crystal, space group, system, method, remark, result, experimental value
tetragonal KN3, I4/mcm, -, PET-OMat-S (machine-learned potential), -, shear modulus (Hill average) 12.44 GPa; Young's modulus (Hill average) 30.79 GPa; elastic constant C11 42.43 GPa; elastic constant C12 16.50 GPa; elastic constant C13 7.67 GPa; elastic constant C33 31.74 GPa, "C13 11.7 GPa (ultrasonic), C33 32.3 GPa (ultrasonic)"
cubic NiRh2S4, "Fd-3m, #227", -, DFT (PBEsol), -, volume 15.7 Å³ per atom, -
monoclinic ClPd6Se7, "P21/m, #11", middle pair, DFT (r2SCAN), -, shortest distance between the two Cl atoms 4.828 Å, -
La4PSe3, I4/mmm, -, DFT (r2SCAN), -, computed band gap 0.00 eV, -
cubic Pd3S4, "Fd-3m, #227", "neutral S on the Pd site (SPd) (6-fold site), 56-atom cell", rMS-RPBEl, -, density of states within about 0.4 eV of the Fermi level 0.429 states/eV per atom, -
trigonal ordered Hf0.5Zr0.5As0.5P0.5(11-20), "P-3m1, #164", 7.4 Å film, hybrid DFT (HSE06), doubtful: it includes the strain energy of another functional's geometry, surface energy 1.76 J/m², -
monoclinic Ge2SbSeTe2, "Pm, #6", -, rVV10, -, volume 30.2 Å³ per atom, -
tetragonal ordered Ba2Sr0.25Ca0.75NBi, "I4/mmm, #139", -, hybrid DFT (HSE06), -, computed band gap 0.16 eV, -
tetragonal MgNi2Sc3, "P4/mmm, #123", -, PBEsol+DMFT, -, largest lasting moment of a d shell in the paramagnet 0.068 μB; largest instantaneous moment of a d shell 1.012 μB; mass enhancement of the quasiparticles 1.107, -
tetragonal AgAsCaO4(100), "I-4, #82", 11.1 Å film, DFT (r2SCAN), -, computed band gap 2.19 eV, -
cubic Ni2OTi4, "Fd-3m, #227", "Sn incorporated on the Ti sublattice (SnTi) (16-fold site), 1 in 16", DFT (PBEsol), -, lattice constant a 11.26 Å; mean distance from the doped site to its 2 nearest neighbours 2.477 Å; change in volume per atom 1.867 %, -
Zr4GaAl, P4/mcc, -, DFT (r2SCAN), -, density of states within about 0.4 eV of the Fermi level 1.050 states/eV per atom, -
monoclinic AlBa3Ga2Ir3Sr3, "Cm, #8", -, PET-OMat-S (machine-learned potential), -, formation energy -0.42 eV per atom, -
Sc2ZrNiAu2Al3, -, "(010) film, about 12 Å thick ({10-10} on the underlying hexagonal axes), with Cu for the outermost Au", hybrid DFT (HSE06), -, computed band gap 0.00 eV, -
orthorhombic FeGe4Ni, "Cmmm, #65", -, hybrid DFT (HSE06), -, computed band gap 0.00 eV, -
rhombohedral InSbSn, "R3m, #160", "Tl incorporated on the In sublattice (TlIn) (site 1 of 2), 1 in 8", DFT (r2SCAN), -, substitution energy 0.02 eV, -
tetragonal As2Ba4O(100), "I4mm, #107", 5.1 Å film, DFT (PBEsol), -, electron affinity 1.43 eV, -
CuLaRuY, -, "(110) slab, about 7 Å thick, with Au for the outermost Cu", hybrid DFT (HSE06), -, work function 3.27 eV, -
cubic AuIn2, "Fm-3m, #225", "Lu incorporated on the In sublattice (LuIn), 1 in 16", DFT (PBEsol), -, lattice constant a 6.546 Å; mean distance from the doped site to its 4 nearest neighbours 2.825 Å; change in volume per atom 0.357 %, -
monoclinic Ge4Hf4Ni, "C2/m, #12", "Zr incorporated on the Hf sublattice (ZrHf) (14-fold site), 1 in 12", r2SCAN+rVV10+SOC, -, density of states within about 0.4 eV of the Fermi level 0.430 states/eV per atom, -
delafossite CuO2Sc, "R-3m, #166", "Mn incorporated on the Sc sublattice (MnSc), 1 in 13", r2SCAN+rVV10, -, net spin moment of the cell 4 μB; largest spin moment on one atom 3.704 μB, -
orthorhombic CaF2, "Pnma, #62", "Rh incorporated on the Ca sublattice (RhCa), 1 in 8", r2SCAN-L, -, net spin moment of the cell 3 μB; largest spin moment on one atom 2.511 μB, -
rhombohedral CaMoO6Sc2, "R3, #146", "neutral Ca on the Sc site (CaSc) (site 1 of 2), 40-atom cell, from the pure elements", hybrid DFT (HSE06), doubtful: it includes the strain energy of another functional's geometry, formation energy 1.35 eV, -
La5AuSn2, Pbam, "(100) surface, 12.1 Å film", r2SCAN+SOC, -, density of states within about 0.2 eV of the Fermi level 0.897 states/eV per atom, -
orthorhombic CNb4O8Sr2Ta, "Imma, #74", close pair, MS-PBEl, doubtful: it includes the strain energy of another functional's geometry, interaction energy of the pair (negative for attraction) 1.292 eV, -
tetragonal Ag2CdSiTe4(100), "I-42m, #121", 15.7 Å film, DFT (r2SCAN), -, computed smallest direct gap 1.047 eV, -
monoclinic CaGa4O7, "C2/c, #15", "Mo incorporated on the Ca sublattice (MoCa), 1 in 4", DFT (r2SCAN), -, lattice constant a 13.04 Å; lattice constant b 9.148 Å; lattice constant c 5.600 Å; mean distance from the doped site to its 5 nearest neighbours 2.268 Å; change in volume per atom -0.654 %, -
Ba2Ag4Ga3Al, C222, "Cd substituting for Ag (site 1 of 3), 1 in 12", PET-OMat-S (machine-learned potential), -, substitution energy -0.08 eV, -
rhombohedral BiO6SbY2, "R3, #146", -, hybrid DFT (HSE06), doubtful, volume 17.8 Å³ per atom, -
monoclinic Al4Au8Ca, "C2/m, #12", "neutral Al self-interstitial (Al(i)), 26-atom cell, from the pure elements", r2SCAN+SOC, -, formation energy 0.53 eV, -
BaZn, -, "(110) slab, about 11 Å thick", optB88-vdW, -, work function 1.41 eV, -
orthorhombic AgCu4Ti3, "Pmm2, #25", -, DFT (r2SCAN), -, lattice constant a 2.651 Å; lattice constant b 8.982 Å; lattice constant c 4.735 Å, -